tetragonal Ta3Au2 [I4/mmm, #139]; PBEsol (remark: doubtful: it relaxed to a cell whose proportions differ from the given one's by over 8%); D(E) averaged from about 0.4 eV below to about 0.4 eV above EF 0.592 states/eV per atom; modulus of rigidity (Hill average) 76.54 GPa; Young's modulus (Voigt–Reuss–Hill average) 205.4 GPa; elastic constant C11 273.6 GPa; elastic constant C12 211.1 GPa; elastic constant C13 166.0 GPa
arsenopyrite-type FeAsTe; PBEsol; average volume per atom 17.4 Å3/atom
cubic AuAg7 [Fm-3m, #225], neutral gold vacancy, 32-atom simulation cell; HSE06 (remark: doubtful); D(E) averaged from about 0.4 eV below to about 0.4 eV above EF 0.226 states/eV per atom
trigonal MgCd5S4Te2 [P3m1, #156], selenium at the tellurium position (next to 4 Cd), 1/8 substitution; PBEsol; theoretical gap between the highest occupied and lowest unoccupied levels 0.065 eV
tetragonal HfMoSi4 [P4/mmm, #123], (110) surface, 6.8 Å thick layer; r²SCAN; surface energy 1.86 J m⁻²
orthorhombic InGaSSe [Pmn2_1, #31]; LDA (remark: doubtful: it includes the strain energy of another functional's geometry); formation energy from the elements -0.54 eV per atom
hexagonal Ag5Se [P-62m, #189], sulfur at the selenium position, 1/6 substitution; SOGGA; D(E) averaged from about 0.4 eV below to about 0.4 eV above EF 0.208 states/eV per atom
tetragonal BaCu2Sb2 [P4/nmm, #129], (100) surface, 6.9 Å thick layer; r2SCAN+SOC; electron work function 3.88 eV
CsRbNbCl4Br2 [I-4m2]; PET-OMat-S (machine-learned potential); formation energy from the elements -1.71 eV per atom
monoclinic PbZnCd2SSe3 [Pm, #6]; PBEsol; average high-frequency dielectric constant 8.065; orientationally averaged refractive index in the long-wavelength limit 2.840
SrGaP [Pnma], Te substituting for P, 1 in 8; r²SCAN (remark: doubtful); substitutional energy 0.34 eV
hexagonal BaPd6Si4 [P-6m2, #187]; r²SCAN; cell parameter a 7.097 angstrom; c 4.094 angstrom
triclinic La2Si2O7 [P1, #1], fluorine at the oxygen position (site 11 of 14), 1/28 substitution; HSE06 (remark: doubtful: the k-mesh, or the interpolation on it, may be too coarse); theoretical maximum bandgap in the neighbourhood of the Fermi energy 5.215 eV; theoretical gap between the highest occupied and lowest unoccupied levels 0.000 eV; M_tot per cell 0.000 μ_B; max. atomic spin moment ms 0.049 μ_B
HfTi2Sb [Cmcm]; PET-MAD-S 1.6 (machine-learned potential); average volume per atom 19.5 Å3/atom
CdZn5O6 [C222], neutral Zn vacancy (site 2 of 3), 24-atom cell; r2SCAN+D4; M_tot per cell 1.986 μ_B; max. atomic spin moment ms 0.401 μ_B
orthorhombic NbV2W3Mo6 [Cmmm, #65], (010) surface, 4.7 Å thick layer; MS-PBEl (remark: doubtful: it includes the strain energy of another functional's geometry); surface energy 3.73 J m⁻²
tetragonal LiGaSe2 [P-4m2, #115]; PBEsol; average volume per atom 22.7 Å3/atom; vs measured: LiGaSe2 (Pna21): volume = 22.98 Å³/atom (diffraction)
tetragonal LiSr4TaNb2O12 [I4/mmm, #139]; r²SCAN (remark: doubtful: the cell and its end members may not have kept one structure); alloy formation enthalpy from the Im-3m parent compounds LiSr4Ta3O12 and LiSr4Nb3O12 -0.282 meV atom⁻¹
monoclinic FrAsSe3 [P2_1, #4], neutral selenium-on-arsenic antisite defect, relative to the pure elements, supercell of 30 atoms; PBEsol; defect formation energy 0.88 eV
monoclinic ZrVS4 [Pc, #7], (010) surface, 12.0 Å thick layer; r²SCAN; mean distance to the closest neighbouring atom 2.343 angstrom; slab thickness d between the centres of the outermost atoms 11.95 angstrom; shortest nearest-neighbor distance 2.197 angstrom
orthorhombic Cr2NiB2 [Immm, #71]; MACE-MPA-0 (machine-learned potential); formation energy from the elements -0.36 eV per atom
akimotoite (MgSiO3), iridium at the magnesium position, 1/14 substitution; LDA; M_tot per cell 0.999 μ_B
Ga3AlN4 [R3m], (11-20) surface, 6.3 Å film; r²SCAN; theoretical lowest direct bandgap 2.282 eV; vs measured: Ga3AlN4 (alloy, P63mc): band gap = 3.95 eV (film, 106 nm, 300 K, spectroscopic ellipsometry)
trigonal IrSF [P3m1, #156], 2D form, 2-layer; r2SCAN+D3(BJ); mean distance to the closest neighbouring atom 2.247 angstrom; out-of-plane distance between the outermost atoms 7.069 angstrom; average spacing between neighboring layers 4.765 angstrom